Formula; System; experiment; Method; Result
antifluorite lithium oxide; -; -; GGA-PBE; "isotropic aggregate V_P 9.287 km/s; v_t (polycrystal) 5.850 km/s; Debye characteristic temperature from elastic data 948.6 K"
body-centered cubic vanadium; external pressure of 6 GPa; V (Im-3m) at ambient pressure: volume 13.82 Å³/atom (diffraction); r2SCAN meta-GGA; mean atomic volume 13.1 A^3/atom